Computed values

[PBE0] MgGaAsO (space group Pca2_1, #29): calculated VBM–CBM gap = 2.42 eV
[TPSS] Cs2AgBr (cesium silver bromide) (space group P4/mmm, #123): calculated VBM–CBM gap = 0.78 eV
[DFT-HSE06] GaAl5SbAs5 (space group P3m1, #156): calculated VBM–CBM gap = 0.93 eV
[r²SCAN0] ordered Si0.5Sn0.5 (space group Pmma, #51), at 8 GPa: calculated VBM–CBM gap = 0.89 eV
[DFT-HSE06] NaBiS2 (sodium bismuth sulfide) (space group R-3m, #166): calculated VBM–CBM gap = 1.84 eV; vs experimental value: NaBiS2 (alloy, Fm-3m): band gap = 1.4 eV (nanostructure, optical absorption)
[MN12-SX] AsTeCl (space group C2/m, #12): calculated VBM–CBM gap = 1.17 eV
[DFT-HSE06] TlScF6 (thallium scandium fluoride) (space group R-3, #148), under uniaxial strain of +2.4% in the [0001] direction: calculated VBM–CBM gap = 6.06 eV
[DFT-PBEsol] In3Ga2As5 (space group Imm2): calculated VBM–CBM gap = 0.00 eV
[DD-r²SCANH] BaMg2PAs (space group P3m1, #156): calculated VBM–CBM gap = 1.92 eV
[HLE16] NaLiZrSe3 (sodium lithium zirconium selenide) (space group C2/m, #12): calculated VBM–CBM gap = 1.52 eV
[DFT-HSE06] Cd3PBrI2 (space group Pm, #6), under uniaxial strain of -0.75% in the [010] direction: calculated VBM–CBM gap = 2.10 eV
[DFT-HSE06] gamma-CuI: calculated VBM–CBM gap = 2.74 eV; vs experimental value: band gap = 3.06 eV (sphalerite, 298 K)
[rMS-RPBEl] Ba-Pd-Cu-Al compound BaPdCuAl (space group R3m, #160): calculated VBM–CBM gap = 0.00 eV
[vdW-DF3-opt1] Ir-Cu-Al compound IrCuAl2 (space group Cmme, #67): calculated VBM–CBM gap = 0.00 eV
[HISS] Ba-Ag-Ga-Sn compound BaAgGaSn2 (space group I4mm, #107): calculated VBM–CBM gap = 0.00 eV
[DFT-HSE06] Ca3AlN (calcium aluminum nitride) (space group Pm-3m, #221), lattice fixed to that of Ca3GaN: calculated VBM–CBM gap = 0.00 eV